DFT results

- Ca5InAl2 (I4/mcm, tetragonal): r2SCAN meta-GGA elastic tensor component C11 48.0 GPa, elastic tensor component C12 24.5 GPa, elastic tensor component C13 22.0 GPa, elastic tensor component C33 40.8 GPa, elastic tensor component C44 23.8 GPa, elastic tensor component C66 30.3 GPa
- CaRhIrSi2 (I-4m2): r2SCAN meta-GGA elastic tensor component C11 282 GPa, elastic tensor component C12 114 GPa, elastic tensor component C13 73.6 GPa, elastic tensor component C33 211 GPa, elastic tensor component C44 83.5 GPa, elastic tensor component C66 134 GPa
- SrCuAlSe3 (P21/m, monoclinic): r2SCAN meta-GGA elastic tensor component C44 34.7 GPa, elastic tensor component C55 34.0 GPa, elastic tensor component C66 33.0 GPa, elastic tensor component C15 -4.7 GPa, elastic tensor component C25 2.2 GPa, elastic tensor component C35 8.3 GPa
- K2ZrS4 (Pbca, orthorhombic): r2SCAN+rVV10 elastic tensor component C44 11.1 GPa, elastic tensor component C55 12.8 GPa, elastic tensor component C66 16.4 GPa
- AgScSnSeS2 (Cmcm, orthorhombic): r2SCAN meta-GGA elastic tensor component C44 10.5 GPa, elastic tensor component C55 24.2 GPa, elastic tensor component C66 24.4 GPa
- orthorhombic dysprosium aluminate: r2SCAN meta-GGA elastic tensor component C11 319 GPa, elastic tensor component C12 140 GPa, elastic tensor component C13 135 GPa, elastic tensor component C22 363 GPa, elastic tensor component C23 150 GPa, elastic tensor component C33 396 GPa
- Y2Co2Ge2C (C2/m, monoclinic): r2SCAN meta-GGA elastic tensor component C11 226 GPa, elastic tensor component C12 50.0 GPa, elastic tensor component C13 54.4 GPa, elastic tensor component C22 228 GPa, elastic tensor component C23 102 GPa, elastic tensor component C33 192 GPa
- YCu (Pm-3m, cubic): r2SCAN meta-GGA elastic tensor component C11 125 GPa, elastic tensor component C12 49.9 GPa, elastic tensor component C44 37.0 GPa [measured: C11 113.4 GPa (300 K, experiment quoted from Morris et al. 2004), C12 48.4 GPa (300 K, experiment quoted from Morris et al. 2004), C44 32.3 GPa (300 K, experiment quoted from Morris et al. 2004)]
- BaNi3FeO8 (C2/m, monoclinic): r2SCAN+U elastic tensor component C11 233 GPa, elastic tensor component C12 64.6 GPa, elastic tensor component C13 40.4 GPa, elastic tensor component C22 251 GPa, elastic tensor component C23 37.1 GPa, elastic tensor component C33 138 GPa
- ZrC5H5Br3 (P-1): r2SCAN+rVV10 elastic tensor component C11 38.5 GPa, elastic tensor component C12 4.4 GPa, elastic tensor component C13 12.8 GPa, elastic tensor component C22 22.3 GPa, elastic tensor component C23 11.3 GPa, elastic tensor component C33 29.5 GPa
- bixbyite-type thulium(III) sulfide: r2SCAN meta-GGA elastic tensor component C11 112 GPa, elastic tensor component C12 54.2 GPa, elastic tensor component C44 33.0 GPa
- Mg8AgAu2 (Immm, orthorhombic): r2SCAN meta-GGA elastic tensor component C11 103 GPa, elastic tensor component C12 45.8 GPa, elastic tensor component C13 45.4 GPa, elastic tensor component C22 65.2 GPa, elastic tensor component C23 64.0 GPa, elastic tensor component C33 66.5 GPa
- K4OsO4 (C2/m, monoclinic): r2SCAN meta-GGA elastic tensor component C46 1.8 GPa
- Y2Ru4IrB4 (Fmmm): r2SCAN meta-GGA elastic tensor component C44 78.0 GPa, elastic tensor component C55 98.9 GPa, elastic tensor component C66 80.0 GPa
- CuZn2In (P21/m): r2SCAN meta-GGA elastic tensor component C44 6.0 GPa, elastic tensor component C55 2.0 GPa, elastic tensor component C66 35.5 GPa, elastic tensor component C15 -1.7 GPa, elastic tensor component C25 -1.8 GPa, elastic tensor component C35 0.6 GPa
- Y6GeC2S3 (C2/m, monoclinic): r2SCAN meta-GGA elastic tensor component C11 187 GPa, elastic tensor component C12 36.1 GPa, elastic tensor component C13 49.1 GPa, elastic tensor component C22 177 GPa, elastic tensor component C23 71.2 GPa, elastic tensor component C33 171 GPa